Computed values

LiAuI4 in P2_1/c | DFT-HSE06 | computed minimum vertical gap between the valence and conduction bands: 1.38 eV
KYS2 in R-3m | DFT-HSE06 | computed minimum vertical gap between the valence and conduction bands: 4.07 eV
defect chalcopyrite HgGa2Se4 | DFT-HSE06 | computed minimum vertical gap between the valence and conduction bands: 1.90 eV | computed energy gap including spin-orbit interaction: 1.75 eV; vs observed: smallest direct gap 1.95 eV (thiogallate, 300 K, optical), band gap 1.95 eV
Pb2(CO3)Cl2 in P4/mbm | DFT-HSE06 | computed minimum vertical gap between the valence and conduction bands: 4.31 eV
LaAcBr4F2 in P-6m2 | DFT-HSE06 | computed minimum vertical gap between the valence and conduction bands: 5.04 eV
monoclinic Ag2CO3 | DFT-HSE06 | computed minimum vertical gap between the valence and conduction bands: 2.67 eV
KSnF3 in Imm2 | DFT-HSE06 | computed minimum vertical gap between the valence and conduction bands: 5.65 eV | computed energy gap including spin-orbit interaction: 5.06 eV
elpasolite Cs2NaLaI6 | DFT-r2SCAN | computed minimum vertical gap between the valence and conduction bands: 3.58 eV
La4O5Se in P-3m1 | DFT-HSE06 | computed minimum vertical gap between the valence and conduction bands: 3.60 eV
AgInTe2 in I-42d | DFT-HSE06 | computed minimum vertical gap between the valence and conduction bands: 0.98 eV; vs observed: smallest direct gap 1.12 eV (300 K, absorption)
KVMoO6 in Pnma | DFT-HSE06 | computed minimum vertical gap between the valence and conduction bands: 4.46 eV
α-NaFeO2-type SrHfN2 in R-3m | DFT-HSE06 | computed minimum vertical gap between the valence and conduction bands: 1.86 eV | computed energy gap including spin-orbit interaction: 1.13 eV
AlB2P3O12 in P1 | DFT-HSE06 | computed minimum vertical gap between the valence and conduction bands: 8.20 eV
CdZnGe2O6 in R3 | DFT-HSE06 | computed minimum vertical gap between the valence and conduction bands: 3.93 eV | theoretical density: 6.54 g cm⁻³ | energy relative to competing phases: 45 meV/atom
CsSb2Br5Cl2 in Fmm2 | r²SCAN+rVV10 | computed minimum vertical gap between the valence and conduction bands: 2.43 eV
Rb2Bi2Al2O7 in P-3m1 | DFT-r2SCAN | computed minimum vertical gap between the valence and conduction bands: 3.95 eV